Simulation summary

Within HSE06, cubic BaO3Os (pressure: 4 GPa) is found to have a theoretical bandgap of 0.00 eV. Experimentally, BaO3Os (Pm-3m) at ambient pressure has a band gap of 0 eV (a metal, no gap).

Within r2SCAN, hexagonal CGa2Mo2 in P6_3/mmc is found to have a ρph(300 K) in the ab plane of 19.65 uOhm cm, a c-axis ρe-ph at 300 K of 172.8 uOhm cm, an electron-phonon interaction constant lambda of 0.308 and an electron MFP at 300 K of 6.341 nm. In experiments on it, the resistivity is 52.5 μΩ cm (polycrystal, 295 K).

Ca2SbN3 in C2/c was studied in r2SCAN+D3(BJ)-ATM, where its mean atomic volume equals 15.7 Å3/atom.

Within PET-OMAD-S (machine-learned potential), Sc7Ti in P-6m2 is found to have a G_VRH of 30.98 GPa, a Young's modulus (Voigt–Reuss–Hill average) of 77.63 GPa, a maximum phonon frequency at Γ (simulation cell) of 219.3 cm-1, an enthalpy of mixing ΔH_mix with respect to pure P63/mmc titanium and P63/mmc scandium of 41.15 meV atom⁻¹, a Poisson's ratio (Hill) of 0.253 and a longitudinal sound velocity vl (polycrystalline) of 5.297 km/s.

tetragonal GeSi2 in I4_1/amd (+0.8% equibiaxial strain in (001)) was studied in r2SCAN, where its cell length a equals 3.928 Å, its unit-cell edge length c equals 16.41 Å, its calculated density equals 3.380 g/cm^3, its average nearest-neighbour interatomic distance equals 2.381 Å, its shortest center-to-vertex distance in the Si coordination polyhedron equals 2.369 Å and its longest Si bond length in the first coordination shell equals 2.405 Å.

Within MS0, triclinic As3GeHg2PSi in P1 (remark: doubtful: it includes the strain energy of another functional's geometry) is found to have an E_f of -0.03 eV/atom.

orthorhombic SSeTeZn3 in Imm2 was studied in PET-OMat-S (machine-learned potential), where its frequency of the lowest Γ-point optical mode (negative values denote imaginary frequencies) equals 53.87 cm-1.

rhombohedral BeCd3S3Te in R3m (same cell size and shape as BeHg3TeS3) was studied in GW (G₀W₀@r2SCAN), where its theoretical direct band gap equals 2.210 eV.

Within r2SCAN, triclinic Cr3S3Se3V in P1 (remark: not the ground state) is found to have a total magnetic moment per atom of 1.10 μB per atom.

Within GW (G₀W₀@r2SCAN), Al4As3Bi in P-43m (on the lattice of Ga4As3Bi) is found to have a theoretical bandgap of 1.14 eV.

Within LDA, cubic CoW3 in Pm-3n is found to have a density of states within about 0.2 eV of the Fermi energy of 1.308 states/eV per atom, a spin polarization ratio near the Fermi energy of -17.26 % and a highest spin moment of any atom of 0.670 Bohr magnetons.

orthorhombic Al2GaMn6Si3 in Immm was studied in HSE06 (remark: doubtful: it relaxed to a cell whose proportions differ from the given one's by over 8%), where its E_f equals -0.02 eV/atom.

Within PBEsol, Pb2SnGeAs4 in I-4 (remark: doubtful: it relaxed to a cell whose proportions differ from the given one's by over 8%) is found to have a frequency of the lowest Γ-point optical mode (negative values denote imaginary frequencies) of 24.87 cm-1.

Within PBEsol, Li2MnSnSe4 in I-4 (-1.5% biaxial strain in the (001) plane) is found to have a total magnetic moment per atom of 0.00 μB per atom.

rhombohedral PdPtSe3Te3Ti in R3 was studied in r2SCAN (remark: doubtful: the gap is so narrow that the bands may be inverted), where its electron effective mass equals 0.88 m0.

hexagonal Mn3Pb in P6_3/mmc was studied in PBEsol, where its E_f equals 0.42 eV/atom.